Computed values

| Formula | Symmetry | Case | Theory | Remark | Result | experiment |
|---|---|---|---|---|---|---|
| CaLa2Se4 | Fd-3m | - | DFT-PBEsol | without LO-TO splitting | highest Γ-point phonon frequency 194 cm⁻¹ | - |
| CdSb2 | I4122 | - | DFT-PBEsol | - | electronic density of states near the Fermi level (within about 0.2 eV) 0.135 states/eV per atom; arithmetic mean of the Voigt and Reuss shear moduli 14.67 GPa; Young's modulus E in the Hill approximation 38.70 GPa; elastic stiffness c11 39.47 GPa; elastic stiffness c12 31.03 GPa; elastic stiffness c13 30.79 GPa | - |
| Rb2CsKAg4S4 | C2/m | +2% biaxial strain in (100), no Poisson relaxation | DFT-PBEsol | - | strain energy 7.946 meV/atom; mean in-plane normal stress in the tension-positive convention 2.291 GPa | - |
| La2Ga3Ge | Pmm2 | - | DFT-HSE06 | - | theoretical band-gap energy 0.0 eV | - |
| GaAl2P2Sb | I-4m2 | P = 2 GPa | DFT-HSE06 | - | theoretical smallest valence-to-conduction band gap at the same k-point 1.747 eV | - |
| BaCuF4 | P4/mbm | - | PBE0 | - | arithmetic mean of the Voigt and Reuss shear moduli 23.15 GPa; Young's modulus E in the Hill approximation 61.25 GPa; largest atomic spin magnetic moment 0.821 μ_B; polycrystalline Poisson's ratio ν (Hill average) 0.323; longitudinal wave velocity of the polycrystalline aggregate 4.369 km/s; polycrystalline transverse sound velocity 2.233 km/s | - |
| fluorite-type AuIn2 | - | -1.6% strain applied along the [111] axis | DFT-r2SCAN | - | volume per atom 24 Å³/atom | unstrained AuIn2 (Fm-3m): volume 22.91 Å³/atom (diffraction) |
| ScZrTi2P2 | I4mm | - | PET-OMat-S (machine-learned potential) | - | enthalpy of formation -1.2 eV atom⁻¹ | - |
| Pt2CoAl | P4/mmm | - | DFT-PBEsol | - | volume per atom 13 Å³/atom | - |
| Ba2La2O5 | C2/m | - | MACE-MPA-0 (machine-learned potential) | - | arithmetic mean of the Voigt and Reuss shear moduli 30.20 GPa; Young's modulus E in the Hill approximation 81.15 GPa; polycrystalline Poisson's ratio ν (Hill average) 0.343; longitudinal wave velocity of the polycrystalline aggregate 4.665 km/s; polycrystalline transverse sound velocity 2.278 km/s; θD from the mean sound velocity 280.5 K | - |
| Rb2NbSeBr3F2 | Fmm2 | - | DFT-r2SCAN | without LO-TO splitting | highest Γ-point phonon frequency 617 cm⁻¹ | - |
| LaAu2Pt3 | Cmmm | - | DFT-PBEsol | - | minimum optical phonon frequency ω_min at the Γ point (imaginary modes negative) 34.98 cm⁻¹; electron-phonon interaction constant lambda 0.485; electron mean free path at 300 K 5.774 nm | - |
| WMnAl | I4mm | - | HISS | without LO-TO splitting | highest Γ-point phonon frequency 375 cm⁻¹ | - |
| Mg2PN3 | Cmc21 | - | DFT-PBEsol | - | minimum optical phonon frequency ω_min at the Γ point (imaginary modes negative) 231.6 cm⁻¹; average lattice thermal conductivity at 300 K 26.12 W/m·K; isotropic average of the lattice thermal conductivity tensor at 300 K in the absence of isotopic disorder 26.78 W/m·K | - |
| Sc2TaRu3Si3 | Amm2 | - | DFT-HSE06 | - | enthalpy of formation -1.0 eV atom⁻¹ | - |
| Co2NiGa | F-43m | - | HSEsol | - | theoretical band-gap energy 0.0 eV | - |